Stillinger-Weber (force field) run on Cd3Zn2Se4Te in R3m finished: volume per atom = 26.6 Å3/atom
rVV10 run on 2H-tungsten disulphide in P6_3/mmc finished: volume per atom = 18.6 Å3/atom; vs observed: volume = 17.68 Å³/atom (diffraction)
MS1 run on VFeCoGa in F-43m, -0.8% uniaxial strain along [001] finished: volume per atom = 11.5 Å3/atom
PBEsol run on Gd3Fe5O12 in Ia-3d (remark: doubtful: the run may have ended in a false, metastable or unconverged electronic or spin state) finished: volume per atom = 11.4 Å3/atom; vs observed: volume = 12.12 Å³/atom (diffraction)
GAM run on Sc6Se5 in C2/m finished: volume per atom = 21.9 Å3/atom
PET-OMAD-S (machine-learned potential) run on SnCuSb in F-43m finished: volume per atom = 22.5 Å3/atom
LDA run on BeNaAs in P6_3/mmc, under biaxial strain of +2% in the (10-10) plane finished: volume per atom = 18.3 Å3/atom; vs observed: unstrained BeNaAs (P63/mmc): volume = 18.85 Å³/atom (diffraction)
r²SCAN run on AlGa2Co3 in I4/mmm, I4/mmm configuration, 67% heteroatomic pairs finished: volume per atom = 11.4 Å3/atom
PET-OMat-S (machine-learned potential) run on Ni2Cu4Al in R3m finished: volume per atom = 11.9 Å3/atom
HSE06 run on Pd7Co in Fm-3m finished: volume per atom = 14.8 Å3/atom
PBEsol run on Cd3Ti9CN2 in P-3m1 finished: volume per atom = 14.3 Å3/atom
PET-OMat-S (machine-learned potential) run on NiPd2Fe3 in Imma finished: volume per atom = 13.0 Å3/atom
PBEsol run on Ta2NaKO6 in Amm2, at 2.5 gigapascals finished: volume per atom = 12.4 Å3/atom
Stillinger-Weber (force field) run on Hg3Zn4Te7 in R3m, -3% biaxial strain in the (0001) plane finished: volume per atom = 29.5 Å3/atom
PET-OMat-S (machine-learned potential) run on PtCo2Mo in I4/mmm, at 7.5 gigapascals finished: volume per atom = 12.7 Å3/atom
rev-vdW-DF2 run on SnPt3Te8 in P-3m1, -1% biaxial strain in the (0001) plane finished: volume per atom = 26.2 Å3/atom
HSE03 run on Pb2NiBa in Cmcm, [100] axis strained uniaxially by -0.5% finished: volume per atom = 28.2 Å3/atom
PET-OMat-S (machine-learned potential) run on CoCr3 in Pm-3n, [001] axis strained uniaxially by +1.6% finished: volume per atom = 11.3 Å3/atom
HSE06 run on BeZnSeTe in Pmm2 finished: volume per atom = 22.7 Å3/atom
rVV10 run on C8H5ClN4 in P-1, at 1.5 GPa finished: volume per atom = 9.9 Å3/atom; vs observed: C8H5ClN4 (P-1) at ambient pressure: volume = 11.48 Å³/atom (187 K, diffraction)
MACE-MPA-0 (machine-learned potential) run on Pb2ZnBa in I4/mmm, [110] axis strained uniaxially by +0.5% finished: volume per atom = 31.3 Å3/atom
WC run on MoLi2NaF6 in R-3 finished: volume per atom = 12.2 Å3/atom
PBEsol run on CoRu2Sb in Fm-3m, +3% biaxial strain in the (111) plane finished: volume per atom = 14.7 Å3/atom
MEAM (force field) run on Cu4Pd in P4_2/m, under biaxial strain of -1.2% in the (001) plane finished: volume per atom = 11.9 Å3/atom; vs observed: unstrained Cu4Pd (P42/m): volume = 12.44 Å³/atom (diffraction)
HISS run on Sc6TeO4 in C2/m finished: volume per atom = 14.6 Å3/atom
PBEsol run on Ba3Ag3AuIn2 in Cm, -0.5% biaxial strain in the (100) plane finished: volume per atom = 28.5 Å3/atom
MACE-MPA-0 (machine-learned potential) run on Fe2NpSi2 in I4/mmm, under biaxial strain of +1.5% in the (001) plane finished: volume per atom = 15.3 Å3/atom
HSE06+D3 run on C6H8N8O8 in C2/m, at 6 gigapascals finished: volume per atom = 8.1 Å3/atom; vs observed: C6H8N8O8 (C2/m) at ambient pressure: volume = 9.69 Å³/atom (294 K, diffraction)
r2SCAN+D3(BJ) run on C2HgN2 in I-42d finished: volume per atom = 19.9 Å3/atom; vs observed: volume = 20.64 Å³/atom (diffraction)
HISS run on Ca8Co in Fm-3m finished: volume per atom = 39.6 Å3/atom
PBEsol run on SnAu6Rb2Ge in R3m finished: volume per atom = 25.6 Å3/atom
PET-OMat-S+D3(BJ) (machine-learned potential) run on monoclinic Cu2SiS3 finished: volume per atom = 17.1 Å3/atom